Computed values

crystal	symmetry	theory	remark	result	lab value
C5H9N2O8Tm	C2221	DFT-HSE06	4f levels left out	calculated smallest direct gap 6.39 eV	-
FrCl	Fm3̄m	r²SCAN+rVV10	-	calculated smallest direct gap 4.93 eV; calculated Eg^SOC 4.57 eV; calculated minimum direct band gap with spin-orbit coupling 4.82 eV	-
C₈H₆BrCl₃O	P1̄	r²SCAN+rVV10	-	average C Bader charge 0.18 e; average H Bader charge 0.09 e; average O Bader charge -1.15 e; average Br Bader charge -0.16 e; average Cl Bader charge -0.22 e	-
Zr2CuB2	Cmmm	DFT-r2SCAN	-	free-carrier plasma frequency 4.20 eV; r.m.s. Fermi speed 4.50 ×10⁵ m/s; bulk resistivity × electron mean free path 13.6 ×10⁻¹⁶ Ω m²; minimum plasma frequency 3.89 eV; maximum plasma frequency 4.67 eV; ρλ product along the best axis 11.2 ×10⁻¹⁶ Ω m²	-
Ba₂AgHfS₅	Cmc2₁	r²SCAN+rVV10	-	density of states at the Fermi level with spin-orbit coupling 0.29 per eV per atom	-
Sc₂MnInC	P4/mmm	DFT-r2SCAN	-	nearest-neighbour Mn–C distance 2.02 Å; nearest-neighbour Sc–C distance 2.28 Å; nearest-neighbour Sc–In distance 3.05 Å	-
SrRh₂Al₂	P4/nmm	DFT-r2SCAN	-	unscreened Drude plasma energy 3.54 eV; lowest bare plasma energy over all polarisations 2.30 eV; lowest volume plasmon energy Ep 13.70 eV; LSPR quality factor −ε′/ε″ (λ = 633 nm) 0.42; absorptance averaged over the solar spectrum in the opaque limit 37 %; visible light transmittance of a 10 nm film 27 %	-
Li₄Mn₃V(PO₄)₄	Pm	r²SCAN+U	-	G 49.1 GPa; Young's modulus of elasticity 125 GPa; ν 0.28; crystal density 3.46 g cm⁻³; bulk modulus B 93.1 GPa; AU 0.14	-
Zr₂Mn₂Sn	Cmmm	DFT-r2SCAN	-	E_form -0.2 eV/atom	-
RhPt2	Immm	DFT-r2SCAN	-	reflectance at a wavelength of 450 nm 71 %; reflectance at a wavelength of 550 nm 75 %; reflectance at a wavelength of 633 nm 76 %; reflectance at a wavelength of 650 nm 76 %	-
Cs₃Ag₂O₄	Cmcm	DFT-r2SCAN	-	electron effective mass along the c axis 13 m0; electron effective mass along the a axis 22 m0	-
Ti₈Sn₄ON₃	P3̄m1	DFT-r2SCAN	-	main component Vzz of the EFG tensor at O -1.33 ×10²¹ V/m²; ηQ(O) 0.00; magnitude of CQ(O) 0.822 MHz; frequency of the uppermost O NQR line 0.247 MHz	-
Ca₃Pd₇Al₂	R3̄m	DFT-r2SCAN	-	interband part of Im ε(ω) at a photon energy of 3 eV 8.4; interband part of Im ε(ω) at a photon energy of 5 eV 4.8	-
FeRh₅Pt₄	P4/mmm	DFT-r2SCAN	-	nearest-neighbour Fe–Rh distance 2.57 Å; nearest-neighbour Rh–Pt distance 2.73 Å	-
orthorhombic CaTiO3	Pnma	DFT-r2SCAN	-	Ti 3d electron count per atom (filled states) 2.0; normalized first moment of the occupied Ti 3d projected density of states about the VBM -3.01 eV; O 2p electron count per atom (filled states) 5.1; normalized first moment of the occupied O 2p projected density of states about the VBM -1.94 eV	-
Cu₃(TeO₃)Cl₃	P1̄	r²SCAN+U	-	Cu 3d electron count per atom (filled states) 9.4; normalized first moment of the occupied Cu 3d projected density of states about the VBM -3.24 eV; O 2p electron count per atom (filled states) 5.1; normalized first moment of the occupied O 2p projected density of states about the VBM -4.25 eV; Te 5s electron count per atom (filled states) 1.4; normalized first moment of the occupied Te 5s projected density of states about the VBM -9.41 eV	-
CsK₄ReO₆	C2/m	DFT-r2SCAN	-	me* 1.50 m0	-
Sc2RhGa3	Fmmm	DFT-r2SCAN	-	nearest-neighbour Rh–Ga distance 2.48 Å; nearest-neighbour Sc–Rh distance 2.89 Å; nearest-neighbour Sc–Ga distance 2.94 Å	-
CuIn4AlSe8	P-42m	r²SCAN+rVV10 shifted to the HSE06 gap	-	long-wavelength refractive index 2.67; optical dielectric constant 7.10; real refractive index (589 nm) 2.90; birefringence in the long-wavelength limit 0.086; refractive-index anisotropy at 589 nm 0.169; absorption threshold for vertical transitions at α = 1 μm⁻¹ 1.36 eV	-
Tl₃Ho₂TmSe₆	C2/m	DFT-HSE06	4f levels left out	calculated VBM–CBM gap 1.6 eV	-
La₂VIr₄Si₃	P4̄m2	DFT-r2SCAN	-	density of states at the Fermi level with spin-orbit coupling 0.49 per eV per atom; cohesive energy Ec including the spin-orbit interaction 6.20 eV/atom	-
tarbuttite (Zn₂(PO₄)(OH))	-	DFT-r2SCAN	-	average Zn Bader charge 1.41 e; average H Bader charge 0.62 e; average P Bader charge 3.87 e; average O Bader charge -1.46 e	-
Y₆SnGe₂Te₃	C2/m	r²SCAN+rVV10	-	free-carrier plasma frequency 1.70 eV; r.m.s. Fermi speed 4.99 ×10⁵ m/s; bulk resistivity × electron mean free path 88.8 ×10⁻¹⁶ Ω m²; minimum plasma frequency 1.60 eV; maximum plasma frequency 1.87 eV; ρλ product along the best axis 77.6 ×10⁻¹⁶ Ω m²	-
NiC₂N₂H₄S₄	P2₁/c	r²SCAN+rVV10	-	volume per atom 14 Å³ per atom	volume = 14.79 Å³/atom (diffraction)
RbH₂PO₄	I4̄2d	DFT-r2SCAN	-	density of states effective mass for electrons 0.50 m0; effective density of states in the conduction band at room temperature 8.8e+18 cm⁻³; gap to the next-higher conduction band 1.96 eV; effective hole mass 14 m0; mdh* 20 m0; hole effective density of states (Nv) at room temperature 2.3e+21 cm⁻³	-
PdIrTeO₆	P3̄1c	DFT-r2SCAN	-	volume per atom 12 Å³ per atom	-
CaYSn₆	P4/mmm	DFT-r2SCAN	-	elastic stiffness C11 77.9 GPa; elastic stiffness C12 46.0 GPa; elastic stiffness C13 45.0 GPa; elastic stiffness C33 74.5 GPa; elastic stiffness C44 29.2 GPa; elastic stiffness C66 32.3 GPa	-
Mn₃Ru₄Ga	Pmmm	DFT-r2SCAN	-	mean ε2 over 800–2500 nm (interband only, no Drude term) 56	-
Sc₃IrC₄	Immm	DFT-r2SCAN	-	average Sc Bader charge 1.69 e; average Ir Bader charge -0.28 e; average C Bader charge -1.20 e	-
Y₄CuIn	C2/c	DFT-r2SCAN	-	electronic DOS at the Fermi energy 0.75 per eV per atom	-
KGdGeSe4	P21	r²SCAN+rVV10	-	volume per atom 28 Å³ per atom	-
MgGaAlO4	Imma	DFT-r2SCAN	-	main component Vzz of the EFG tensor at Mg 0.85 ×10²¹ V/m²; ηQ(Mg) 0.32; magnitude of CQ(Mg) 4.09 MHz; frequency of the uppermost Mg NQR line 1.20 MHz; main component Vzz of the EFG tensor at Ga 1.88 ×10²¹ V/m²; ηQ(Ga) 0.43	-